{"formula": "TiZrO₄", "sg": "No. 65", "measured": "TiZrO4 (alloy, Pbcn): band gap = 3.65 eV (diffuse reflectance at room temperature)", "xc": "PBEsol", "theoretical VBM–CBM gap [eV]": 2.2}
{"formula": "vacancy-ordered double perovskite rubidium hexabromostannate", "xc": "r2SCAN", "theoretical VBM–CBM gap [eV]": 1.7}